Simulation summary

SiGeN$_2$O in Cm, 2/2 superlattice by PET-MAD-S 1.6 (machine-learned potential) → volume per atom 12.6 A^3/atom
SnTaSe$_2$S$_2$ in P2/m, 2/2 superlattice by PBE+D3(BJ) → volume per atom 23.2 A^3/atom
CdZnMg$_2$O$_4$ in P-4m2, 1/1 superlattice by MACE-MPA-0 (machine-learned potential) → volume per atom 13.3 A^3/atom
GaAlY$_6$C$_2$ in Fm-3m, 1/1 superlattice by LDA → volume per atom 21.8 A^3/atom
PbTaS$_2$ in P6$_3$/mmc by PBEsol → volume per atom 21.2 A^3/atom
ZnAuY in I4mm by PBEsol → volume per atom 19.7 A^3/atom
AuIrNb$_6$ in Pm-3, 1/1 superlattice by PBE → volume per atom 17.6 A^3/atom
B2 MgAu in Pm-3m by PBE → volume per atom 18.0 A^3/atom [experiment: volume 17.48 Å³/atom (diffraction)]
Al2MnNi in P4/mmm by PET-OMat-S (machine-learned potential) → volume per atom 12.6 A^3/atom
ZrHfGeSiO$_8$ in I-4, 1/1 superlattice by PBE → volume per atom 10.3 A^3/atom
MoTeSe in P6$_3$mc by LDA → volume per atom 21.6 A^3/atom
Sr$_2$SeS in P4/nmm, 4/4 superlattice by PBE → volume per atom 29.6 A^3/atom
Zn$_3$Mg$_3$SSe$_5$ in Cm, 2/2 superlattice by PET-OMat-S (machine-learned potential) → volume per atom 24.6 A^3/atom
TiZrSi$_2$N$_4$O$_2$ in P1, 1/1 superlattice by r²SCAN → volume per atom 14.4 A^3/atom
CdZnSeTe in P3m1, 3/3 superlattice by PET-OMat-S (machine-learned potential) → volume per atom 29.8 A^3/atom
SnK$_2$GeSb$_2$ in P3m1, 2/2 superlattice by TPSS → volume per atom 34.6 A^3/atom
TlYbSSe in R3m by MACE-MPA-0 (machine-learned potential) (remark: doubtful: it relaxed to a cell whose proportions differ from the given one's by over 8%) → volume per atom 25.8 A^3/atom
Ti4Al2BiSb in Pmmm, superlattice period 1 + 1 by LDA → volume per atom 17.5 A^3/atom
RuFeSiP in Pm, 2/2 superlattice by PBEsol → volume per atom 12.2 A^3/atom
FeCo$_2$BSn in P4/mmm by PET-OMat-S (machine-learned potential) → volume per atom 11.6 A^3/atom
YLaGe$_4$ in P6/mmm, 1/1 superlattice by PBEsol → volume per atom 22.0 A^3/atom
SnPdAg$_2$ in Pmn2$_1$ by PET-OMat-S (machine-learned potential) → volume per atom 18.2 A^3/atom
Cd3HgSeSTe2 in P3m1, superlattice period 1 + 1 by PET-MAD-S 1.6 (machine-learned potential) → volume per atom 31.1 A^3/atom
La2Br3Cl3 in P-3, 2 + 2 superlattice by PBEsol → volume per atom 28.0 A^3/atom
GaCuSeS in I2$_1$2$_1$2$_1$, 3/3 superlattice by PET-OMAD-S (machine-learned potential) → volume per atom 19.8 A^3/atom
GaAlP$_2$ in P-4m2, 4/4 superlattice by PBEsol → volume per atom 20.3 A^3/atom
K$_4$BrClI$_2$ in P2$_1$/m, 2/2 superlattice by LDA → volume per atom 34.4 A^3/atom
SnZn$_2$Ru$_4$Ge in P4/mmm, 2/2 superlattice by PBEsol → volume per atom 14.0 A^3/atom
CdZnTe$_2$ in P3m1, 3/3 superlattice by PBE → volume per atom 32.9 A^3/atom
Al$_2$SbAs in P-4m2, 4/4 superlattice by PET-OMAD-S+D3(BJ) (machine-learned potential) → volume per atom 25.1 A^3/atom
In$_2$IBr in Amm2, 3/3 superlattice by PET-OMat-S+D3(BJ) (machine-learned potential) → volume per atom 33.7 A^3/atom
GaAlSc$_2$N$_4$ in P3m1, 1/1 superlattice by PET-OMAD-S (machine-learned potential) → volume per atom 12.5 A^3/atom